Simulation summary

[PBEsol] Sc2OsCu [P4/mmm]: DOS within ~0.2 eV of E_F = 0.591 states/eV per atom, Fermi-surface average of v_F = 4.488 10⁵ m/s, isotropic shear modulus μ (Hill approximation) = 58.15 GPa, Young's modulus (Voigt–Reuss–Hill average) = 151.1 GPa, C11 = 223.3 GPa, C12 = 87.27 GPa
[r2SCAN] ErTiSi [P4/nmm], +1.6% isotropic strain within the (110) plane (remark: doubtful: the cells may be in different spin or electronic states, so their differences needn't come from the stated change): DOS within ~0.2 eV of E_F = 1.366 states/eV per atom, spin polarisation near the Fermi level = -38.03 %, largest single-site spin moment (m_max) = 3.009 μB, energy relative to the unstrained structure = -117.5 meV atom⁻¹, average in-plane stress (tensile positive) = 4.689 GPa; vs experiment: ErTiSi (P4/nmm): ordered moment 8.4 μB (for Er, give or take 0.5, at 2 K, by neutron diffraction, on a powder)
[PBEsol] UBC (uranium borocarbide) [Cmcm], +2.4% isotropic strain within the (001) plane: DOS within ~0.2 eV of E_F = 1.217 states/eV per atom, energy relative to the unstrained structure = 19.18 meV atom⁻¹, average in-plane stress (tensile positive) = 10.65 GPa
[HISS] SrCaIrPtSn4 [Amm2], +1% biaxial strain in (001), no Poisson relaxation: DOS within ~0.2 eV of E_F = 0.293 states/eV per atom, energy relative to the unstrained structure = 3.289 meV atom⁻¹, average in-plane stress (tensile positive) = 2.127 GPa
[rSCAN] TiWNiAl5 [P2], under uniaxial strain of +1.5% in the [010] direction: DOS within ~0.2 eV of E_F = 0.583 states/eV per atom
[r2SCAN] MoSi [P2_13]: DOS within ~0.2 eV of E_F = 0.633 states/eV per atom, isotropic shear modulus μ (Hill approximation) = 122.6 GPa, Young's modulus (Voigt–Reuss–Hill average) = 311.1 GPa, C11 = 391.7 GPa, C12 = 140.2 GPa, C44 = 120.6 GPa
[LDA] Ta2B (ditantalum boride) [I4/mcm], +4.5% biaxial strain in (001), no Poisson relaxation: DOS within ~0.2 eV of E_F = 0.517 states/eV per atom, energy relative to the unstrained structure = 97.48 meV atom⁻¹, average in-plane stress (tensile positive) = 23.80 GPa
[r2SCAN] NiAs-type ZrTe [P63/mmc]: DOS within ~0.2 eV of E_F = 0.383 states/eV per atom, total energy with respect to the I41md structure = 68.86 meV atom⁻¹